Calculated properties

formula, symmetry, system, measured, functional, result
monoclinic Sn2InTe3, C2/m, -, -, TM, calculated band gap 0.00 eV
monoclinic SnZnPb2Se4, P2/m, -, -, PBEsol, volume 25.2 Å³/atom
trigonal W3Se4Te2, P-3m1, -, -, vdW-DF2, density of states within about 0.2 eV of the Fermi level 0.524 states/eV per atom
orthorhombic W3Nb2Ta, Amm2, -, -, PET-OMAD-S (machine-learned potential), bulk modulus 218 GPa
LiBeAs, P-6m2, -, LiBeAs (P4/nmm): volume 14.57 Å³/atom (diffraction), PBEsol, volume 13.9 Å³/atom
rhombohedral SnY2S, R-3m, -, -, LDA, density of states within about 0.2 eV of the Fermi level 0.578 states/eV per atom; mean Fermi velocity 4.468 10⁵ m/s; shear modulus (Hill average) 27.44 GPa; Young's modulus (Hill average) 74.41 GPa; elastic constant C11 115.7 GPa; elastic constant C12 54.60 GPa
trigonal Ba3Se2Te, P-3m1, -, -, PBEsol, hole mass (harmonic mean over directions) 0.482 m_e; shear modulus (Hill average) 20.93 GPa; Young's modulus (Hill average) 52.89 GPa; elastic constant C11 63.37 GPa; elastic constant C12 20.26 GPa
cubic MnVK2F6, Fm-3m, -, -, HSE06, volume 14.6 Å³/atom
tetragonal CuNiRuTa, I-4m2, -, -, r2SCAN-L, formation energy -0.16 eV/atom
hexagonal AcNaSbH, P-6m2, uniaxially strained by -1% along [0001], -, HSE06, mean transverse strain 0.131 %
tetragonal Hf2Si, I4/mcm, -, -, TM, volume 18.2 Å³/atom
tetragonal IrNb4, I4/m, -, -, PET-OMat-S (machine-learned potential), elastic constant C44 57.72 GPa; Poisson's ratio (Hill average) 0.357; longitudinal speed of sound in a polycrystal 5.173 km/s; transverse speed of sound in a polycrystal 2.440 km/s; elastic Debye temperature 315.1 K
Zr4Ni4AlGaSb2, I-4, -, -, GAM, energy of mixing from Zr2Ni2GaSb and Zr2Ni2AlSb in the I-42d structure -0.105 meV/atom
cubic Au7Ni, Fm-3m, -, -, HSE06, volume 16.8 Å³/atom
rhombohedral LaFClI, R3m, -0.75% (0001) biaxial strain, -, HSE06+D3, calculated band gap 4.14 eV
hexagonal TaLuAs2, P63/mmc, -, -, r2SCAN, lowest optical phonon at the zone centre (negative if imaginary) 63.84 cm⁻¹